Computed values

Calculations on FePtPdNi [No. 25] (under biaxial strain of -3.6% in the (100) plane, other dimensions fixed) with MACE-MPA-0 (machine-learned potential) yield an energy relative to the unstrained cell of 55.70 meV/atom and a mean in-plane stress, positive in tension of -19.99 GPa.
With HSE, we obtain for Hg2Zn5Te7 [I-4m2] a theoretical band gap of 1.18 eV.
With PBEsol+DMFT, we obtain for SmCo3B2 [P6/mmm] a largest lasting moment of a d shell in the paramagnet of 0.138 μB, a largest instantaneous moment of a d shell of 1.417 μB and a mass enhancement of the quasiparticles of 1.338.
With SG4, we obtain for Ti2InTe4 [No. 10] (constrained to the Zr2InTe4 lattice) a density of states within about 0.2 eV of the Fermi level of 0.904 states/eV per atom.
With GGA-PBEsol, we obtain for Fe3Co2Ni7 [No. 5] a volume of 10.6 Å³/atom.
With GGA-PBEsol, we obtain for ordered CsHgBrI1.5Cl0.5 [No. 6] an electron effective mass of 0.56 m_e.
With HSE06+D3(BJ), we obtain for HgInBr4 [No. 2] (constrained to the HgGaBr4 lattice) an electron effective mass of 0.75 m_e.
With r²SCAN+rVV10, we obtain for CdPb3Zn2O6 [Cmm2] a formation energy of -1.18 eV/atom.
Calculations on β′-MoO3 [P21/c] (at 3 GPa) with GGA-PBEsol (remark: doubtful) yield a hole mass (harmonic mean over directions) of 2.283 m_e.
With r²SCAN, we obtain for La3NbO7 [No. 62] (under biaxial strain of +2.4% in the (100) plane, other dimensions fixed) a mean distance to the nearest neighbour of 2.179 Å, a shortest distance from O to its first shell of neighbours of 1.924 Å and a longest distance from O to its first shell of neighbours of 2.512 Å.
With GGA-PBEsol, we obtain for CaB4O7 [No. 63] a density of 3.274 g/cm³, a mean distance to the nearest neighbour of 1.523 Å, a lattice constant a of 11.03 Å, a lattice constant b of 6.905 Å, a lattice constant c of 5.205 Å and a mean distance from the Ca site to its 5 nearest neighbours of 2.284 Å.
With DFT-LDA, we obtain for C17H22O5S [No. 1] (at p = 6 GPa) a theoretical band gap of 2.86 eV.
With HSE, we obtain for SrTiO3 [P4mm] (on the lattice of BaTiO3) a theoretical smallest direct gap of 3.993 eV. In the lab, unstrained SrTiO3 (cubic perovskite) shows a smallest direct gap of 3.75 eV (298 K, Gamma-Gamma).
Calculations on AgIrS2 [P-3m1] with r²SCAN yield a theoretical smallest direct gap of 0.933 eV.
Calculations on VCuSn2 [No. 123] with optB88-vdW (remark: not the ground state; doubtful; without LO-TO splitting) yield a highest zone-center phonon of 211 cm-1.
Calculations on As2O2Se [No. 139] with MACE-MPA-0 (machine-learned potential) yield a volume of 14.8 Å³/atom.
With PET-OMat-S (machine-learned potential), we obtain for MgCd3Ti4Bi4 [Amm2] a formation energy of -0.10 eV/atom.
With vdW-DF-C09, we obtain for LaAu5 [No. 216] a volume of 19.6 Å³/atom.
Calculations on BaLu2PdO5 [No. 127] (constrained to the BaLa2PdO5 lattice) with HSE yield an onset of strong absorption (10 per μm) of 4.662 eV, a reflectance at 589 nm of 13.06 %, a refractive index at 589 nm of 2.132, an extinction coefficient at 589 nm of 0.000, a refractive index at 193 nm of 2.147 and an extinction coefficient at 193 nm of 0.912.
Calculations on wurtzite BP with HSE yield an electron effective mass of 0.33 m_e. In the lab, BP (zincblende, F-43m) shows an electron mass of 0.67 m_e (300 K).
With DFT-LDA, we obtain for YInSe3 [No. 160] a hole mass (harmonic mean over directions) of 0.443 m_e.
With rev-vdW-DF2, we obtain for TiSeHBr [No. 160] a shear modulus (Hill average) of 25.56 GPa, a Young's modulus (Hill average) of 64.10 GPa, an elastic constant C11 of 157.9 GPa, an elastic constant C12 of 43.09 GPa and an elastic constant C13 of 9.19 GPa.
Calculations on ordered YAuSi0.25Ge0.75 [No. 8] ((010) in-plane biaxial strain of -1.2%) with HSE yield a density of states within about 0.4 eV of the Fermi level of 0.262 states/eV per atom, an energy relative to the unstrained cell of 3.119 meV/atom and a mean in-plane stress, positive in tension of -2.086 GPa.
With HSE06+D3(BJ), we obtain for GaAs3Sb4Se4Te8 [No. 6] (constrained to the In3GaSb4Se4Te8 lattice) a theoretical band gap of 0.25 eV.
Calculations on Ta2Cd [No. 139] with r²SCAN yield a volume of 18.9 Å³/atom.
With HSE, we obtain for Zr2RuSi3 [No. 194] (remark: without LO-TO splitting) a highest zone-center phonon of 431 cm-1.
Calculations on C4H5N3O2 [No. 1] with HSE06+D3 yield a volume of 9.6 Å³/atom. When it is measured, the volume is 9.69 Å³/atom (105 K, diffraction).
With GGA-PBEsol, we obtain for Mo15Sn2Se19 [R-3c] (-3% biaxial strain in the (0001) plane, other dimensions held) an energy relative to the unstrained cell of 15.44 meV/atom and a mean in-plane stress, positive in tension of -4.250 GPa.
With PET-OMat-S (machine-learned potential), we obtain for TiAl3-type Pd3In [I4/mmm] a bulk modulus of 140 GPa.
With r²SCAN+rVV10, we obtain for RhSb3Se3S5 [No. 8] a density of states within about 0.4 eV of the Fermi level of 0.383 states/eV per atom.
Calculations on Mn2Co2PdPt5Ni6 [No. 42] with PBEsol+DMFT yield a largest lasting moment of a d shell in the paramagnet of 3.890 μB and a largest instantaneous moment of a d shell of 4.007 μB.
Calculations on ordered Ti0.25Zr0.75O2 [No. 115] with GGA-PBEsol yield a theoretical band gap of 2.29 eV.